Computed values

HfNi6Zn (P-6m2) by DFT-PBEsol => bulk modulus K 195 GPa
D022 Pd3Nb (I4/mmm, #139) by optB88-vdW => average DOS within approximately ±0.4 eV of the Fermi level 0.515 states/eV per atom
Pb2STe (P1, #1) by N12-SX => calculated widest DOS gap near the Fermi level E_F 1.020 eV, calculated HOMO-LUMO gap 1.020 eV
Ag2W5 (C2/m, #12) by PET-OMAD-S (machine-learned potential) => lowest optical-branch frequency at the BZ center (negative for an imaginary mode) 56.19 cm⁻¹
Zn2CdPbSe4 (I-4, #82) by MACE-MPA-0+D3(BJ) (machine-learned potential) => stiffness matrix element C11 54.51 GPa, stiffness matrix element C12 36.62 GPa, stiffness matrix element C13 35.82 GPa, stiffness matrix element C33 37.33 GPa, stiffness matrix element C44 5.05 GPa
Nb2Ti2Pb3BaO12 (I4mm, #107) by DFT-PBEsol => atomic volume 12.7 Å3/atom
VLuO3 perovskite by DFT-r2SCAN => lattice constant a 5.625 Å, lattice constant b 7.469 Å, lattice parameter c 5.181 Å, volumetric mass density 8.357 g/cm3, average nearest-neighbour interatomic distance 2.017 Å, smallest interatomic separation 1.971 Å; vs expt.: a = 5.561 Å (quoted experimental value, on the paper's own axes)
In3BN4 (P-43m, #215), neutral V(In), 64-atom cell, from the pure elements by DFT-r2SCAN => energy of formation 5.15 eV
SnMn4O8 (C2/m, #12), P(O) (site 2 of 3), 1 in 16 by TASK (remark: not the ground state) => total magnetic moment per cell 33 μ_B, largest local spin magnetic moment μ_spin 4.637 μ_B
Zn5CdS3Se3 (R3, #146), neutral V(Se), 24-atom cell by DFT-HSE06 => calculated widest DOS gap near the Fermi level E_F 2.109 eV, calculated HOMO-LUMO gap 2.109 eV
Pt8Pd (I4/mmm), (110) surface, 17.6 Å film by DFT-PBEsol => average DOS within approximately ±0.2 eV of the Fermi level 1.827 states/eV per atom
InNb4C2P (P-6m2, #187), Cl(P), 1 in 4 by SOGGA => energy of substitution 1.44 eV
Au3SnSb2 (I4/mmm), (100) surface, 4.0 Å film by DFT-PBEsol (remark: doubtful) => E_vac − E_F 4.47 eV
ε-Al8Fe5, Ni(Al) (11-fold site), 1 in 16 by DFT-HSE06 => average DOS within approximately ±0.4 eV of the Fermi level 0.266 states/eV per atom, spin polarization near the Fermi level -15.37 %, total magnetic moment per cell 21.28 μ_B, largest local spin magnetic moment μ_spin 2.866 μ_B
WTiO4 (P21), neutral O vacancy (site 4 of 4), 24-atom cell by DFT-HSE06 => calculated widest DOS gap near the Fermi level E_F 0.550 eV, calculated HOMO-LUMO gap 0.550 eV
CrW(001) surface (P4/nmm, #129), 12.0 Å film by BLYP => average DOS within approximately ±0.2 eV of the Fermi level 1.020 states/eV per atom